MS2 run on TaWAl10 [P312], neutral Al monovacancy (site 1 of 5), supercell of 36 atoms (remark: doubtful) finished: density of states within about 0.4 eV of the Fermi level = 0.372 states/eV per atom
DFT (LDA) run on HfTiS2Se2, Bi-for-Hf substitution in a sheet, doped with 25% bismuth finished: density of states within about 0.4 eV of the Fermi level = 0.179 states/eV per atom
DFT-r2SCAN run on CrNiSe2 [P-3m1], N substituting for Se, 1 in 18 finished: density of states within about 0.4 eV of the Fermi level = 0.351 states/eV per atom, spin polarisation near the Fermi level = 82.18 %, net spin moment of the cell = 17.04 μB, largest spin moment on one atom = 2.940 μB
DFT-PBEsol run on KMnP [P4/nmm], biaxially strained by -1.5% in the (001) plane (remark: not the ground state) finished: density of states within about 0.4 eV of the Fermi level = 0.696 states/eV per atom, spin polarisation near the Fermi level = -35.89 %, largest spin moment on one atom = 1.652 μB [observed: unstrained KMnP (P4/nmm): ordered moment 3.96 μB (powder, for Mn, 12 K, neutron diffraction)]
SCAN run on Sr2TiNbO6 [I4/m], Ba-for-Sr substitution, 1 of 6 replaced finished: density of states within about 0.4 eV of the Fermi level = 0.217 states/eV per atom
r²SCAN+rVV10 run on GaGe2SbTe5 [P3m1], In substituting for Sb, 1 in 4 finished: density of states within about 0.4 eV of the Fermi level = 0.326 states/eV per atom
DFT-PBE run on Ti2GaAs3 [P-6m2], neutral Ga interstitial, supercell of 24 atoms (remark: doubtful: the cells may differ in a second way, such as a distortion that only some of them made, so their differences needn't come from the stated change) finished: density of states within about 0.4 eV of the Fermi level = 0.479 states/eV per atom
DFT-PBE run on Zr3Ag4Ge2 [P31m], neutral Ge vacancy, 27-atom cell finished: density of states within about 0.4 eV of the Fermi level = 0.578 states/eV per atom
DFT-PBEsol run on molybdenum mononitride (MoN) [P63/mmc], vanadium-for-Mo substitution (site 1 of 2), 1 of 16 replaced finished: density of states within about 0.4 eV of the Fermi level = 0.408 states/eV per atom
DFT (LDA) run on Y2AsBr3 [P4/mmm], Sn substituting for As, 1 in 4 finished: density of states within about 0.4 eV of the Fermi level = 0.195 states/eV per atom
DFT-r2SCAN run on ZrWN2 [P-6m2], neutral N monovacancy (next to 2 W and 3 Zr), supercell of 32 atoms finished: density of states within about 0.4 eV of the Fermi level = 0.356 states/eV per atom
r²SCAN+D3(BJ) run on Nb3WS5Te3 [Cm] (remark: doubtful) finished: density of states within about 0.4 eV of the Fermi level = 0.549 states/eV per atom
PBE+D4 run on Be3CuO4 [Amm2] finished: density of states within about 0.4 eV of the Fermi level = 0.272 states/eV per atom, spin polarisation near the Fermi level = -56.93 %, largest spin moment on one atom = 0.575 μB
PBE+D3(BJ) run on WHfSe2Te2 [P-6m2], As-for-Te substitution, 1 of 8 replaced finished: density of states within about 0.4 eV of the Fermi level = 0.475 states/eV per atom
revPBE run on Nb2VTiN4 [P-3m1], neutral Nb-on-vanadium antisite, supercell of 32 atoms finished: density of states within about 0.4 eV of the Fermi level = 0.507 states/eV per atom
DFT-PBEsol run on TiTaSi4 [P2/c], Zr-for-Ti substitution, doped with 16.7% zirconium finished: density of states within about 0.4 eV of the Fermi level = 0.274 states/eV per atom